Simulation summary

cubic BaSnO3 (Pm-3m), Fe substituting for Sn, 25% Fe by PBEsol -> a 4.089 Å, average bond length at the dopant site (6 nearest neighbors) 1.982 Å, per-atom volume change ΔV/V_0 -3.330 %
BiF6K (P42/mcm) by PBEsol -> a 5.390 Å, lattice parameter c 9.831 Å, D_calc 4.211 g/cm3, mean NN distance 2.085 Å, mean separation ⟨d⟩ between bismuth and its 6 closest neighbors 2.013 Å
Fe3C (Pnma), B substituting for C, 12.5% B by PBEsol -> a 4.970 Å, unit-cell parameter b 6.652 Å, lattice parameter c 4.374 Å, average bond length at the dopant site (6 nearest neighbors) 2.012 Å, per-atom volume change ΔV/V_0 0.389 %
InGaP2 (Pmn21) by PBEsol -> a 3.982 Å, unit-cell parameter b 6.942 Å, lattice parameter c 6.540 Å, D_calc 4.528 g/cm3, mean NN distance 2.397 Å, shortest interatomic distance 2.345 Å
TaNbCo4 (F-43m) by PBE -> a 6.720 Å
monoclinic HfO2 (P21/c) by PBEsol -> a 5.104 Å, unit-cell parameter b 5.188 Å, lattice parameter c 5.265 Å, D_calc 10.17 g/cm3, mean NN distance 2.080 Å, lattice parameter β (conventional cell) 99.63 deg; vs lab value: a = 5.116, b = 5.172, c = 5.295 Å (on the paper's own axes), density 10.3 g/cm³ (monoclinic, powder)
Co6MoTa (P4/mmm), Ti_Ta center, 1 in 4 by PBEsol -> a 5.029 Å, lattice parameter c 3.552 Å, average bond length at the dopant site (12 nearest neighbors) 2.514 Å, per-atom volume change ΔV/V_0 -0.688 %
In2GaP3 (P3m1), Sn substituting for In (site 2 of 2), 1 in 8 by PBEsol -> a 4.070 Å, lattice parameter c 9.952 Å, average bond length at the dopant site (4 nearest neighbors) 2.538 Å, per-atom volume change ΔV/V_0 0.855 %
CoRh (R-3m) by PBE -> a 2.644 Å, lattice parameter c 12.72 Å, D_calc 10.46 g/cm3, mean NN distance 2.613 Å, shortest interatomic distance 2.613 Å
rock-salt HfN (Fm-3m), O substituting for N, 1 in 16 by PBEsol -> a 4.499 Å, average bond length at the dopant site (6 nearest neighbors) 2.338 Å, per-atom volume change ΔV/V_0 0.156 %
Cd3Hg3Se2Te4 (P3m1) by PBEsol -> a 4.504 Å, lattice parameter c 22.05 Å
Co2NiSi6 (C2/m) by PBE -> a 5.372 Å, unit-cell parameter b 5.372 Å, lattice parameter c 8.504 Å
C16 Al2Cu, Au_Cu center, 1 in 8 by LDA -> a 5.986 Å, lattice parameter c 4.851 Å, average bond length at the dopant site (10 nearest neighbors) 2.601 Å, per-atom volume change ΔV/V_0 2.552 %
ordered Cd0.75Zn0.25Se (P3m1), In_Cd center (site 1 of 3), 1 in 12 by PBEsol -> a 4.217 Å, lattice parameter c 13.96 Å, average bond length at the dopant site (4 nearest neighbors) 2.646 Å, per-atom volume change ΔV/V_0 1.162 %
Al2CuNiPt (P3m1) by PBEsol -> a 4.057 Å, lattice parameter c 5.010 Å
CoF6NaRb2 (Fm-3m) by r2SCAN -> a 8.377 Å, D_calc 4.145 g/cm3, mean NN distance 2.166 Å, shortest interatomic distance 1.923 Å; vs lab value: a = 8.42 Å (powder, X-ray diffraction)